Simulation summary

L12 Ni3Fe / GGA-PBE (remark: doubtful: it includes the strain energy of another functional's geometry) / E_form -0.1 eV/atom
orthorhombic NiGe (Pnma) / DFT-LDA (remark: doubtful: it includes the strain energy of another functional's geometry) / E_form -0.4 eV/atom
Fe3Co4PtNi4 (Pmm2) / DFT-LDA / E_form 0.0 eV/atom
PbSi2CGe2 (Imm2) / optB86b-vdW (remark: doubtful: it includes the strain energy of another functional's geometry) / E_form 0.4 eV/atom
KTi2CP (P4mm) / r²SCAN / E_form -0.6 eV/atom
In2Ge2O5 (P-3m1) / vdW-DF-cx (remark: doubtful: it includes the strain energy of another functional's geometry) / E_form -1.2 eV/atom
LiAgF2 (R-3m) / GGA-PBEsol / E_form -1.9 eV/atom
In2CuSn (C2/m) / GGA-PBEsol / E_form 0.1 eV/atom
PbFe2SnO6 (P4/mmm) / DFT-LDA / E_form -1.5 eV/atom
In4B2As3Sb3 (C2) / GGA-PBEsol / E_form 0.1 eV/atom
CrB-type strontium monosilicide / r²SCAN / E_form -0.5 eV/atom; vs expt.: formation enthalpy = -103.4 kJ/mol (powder, 298 K, Knudsen effusion mass spectrometry and weight loss)
Hf4S5TeSe2 (Cm) / GGA-PBEsol / E_form -1.4 eV/atom
Ta4Nb4As3P5 (Pm) / PET-MAD-S 1.6 (machine-learned potential) / E_form -0.9 eV/atom
BaHfGe (P4/nmm) / DFT-LDA (remark: doubtful: it includes the strain energy of another functional's geometry) / E_form -0.4 eV/atom
LaBiGa2O6 (R3) / PW91 (remark: doubtful: it includes the strain energy of another functional's geometry) / E_form -2.1 eV/atom
Pb2TiTaO6 (P4/mmm) / WC / E_form -2.4 eV/atom